Simulation summary

- C2H6Zn (space group P21/c), at 4 GPa: PBEsol+D3(BJ) volume 7.1 Å3/atom
- Hg2Cd3S4Te (space group R3m), +2.25% biaxial strain in the (10-10) plane: Stillinger-Weber (force field) energy relative to the unstrained structure 8.564 meV atom⁻¹, avg. in-plane stress (+ = tension) 2.262 GPa
- InCd₃ (space group Pm-3m): DFT (PBEsol) min. optical phonon freq. at Γ (imag. as negative) 61.46 cm⁻¹
- Al₂Se₅ (space group C2/m): r2SCAN+rVV10 volume 25.0 Å3/atom
- Cu₅Pt (space group P2/m): r2SCAN meta-GGA formation energy from the elements -0.08 eV/atom
- ordered MoVS₀.₅Te₃.₅ (space group P3m1), uniaxial strain ε = -0.5% along [0001]: rev-vdW-DF2 net magnetic moment μ 0.13 μ_B/atom
- Al₂Zr₆PN (space group C2/m): PET-OMat-S (machine-learned potential) min. optical phonon freq. at Γ (imag. as negative) 90.59 cm⁻¹
- ordered GaSi₀.₅Ge₀.₅O₃ (space group P31m), pressure: 12 GPa: HSE06 hybrid DFT computed lowest direct band-gap energy E_dir 5.554 eV, hole effective mass (harmonic mean over directions) 0.892 m0
- zinc selenide (space group P6₃mc), uniaxial strain ε = -0.8% along [11-20]: PET-MAD-S 1.6+D3(BJ) (machine-learned potential) volume 22.3 Å3/atom; vs observed: unstrained ZnSe (F-43m): volume = 22.55 Å³/atom (diffraction)
- ordered Hg₀.₆Cd₀.₄Se (space group R-3m): DFT (PBEsol) computed band-gap energy 0.00 eV
- C17H22O5S (space group P1), at 1.5 GPa: rVV10 (remark: doubtful) hole effective mass (harmonic mean over directions) 4.826 m0
- AgCuF6 (space group P312), +3.6% shear strain between [1-100] and [0001]: r2SCAN meta-GGA power reflection coefficient at 589 nm 39.26 %, real refractive index (589 nm) 1.785, extinction coefficient at 589 nm 2.000, real refractive index (193 nm) 0.781, extinction coefficient at 193 nm 0.195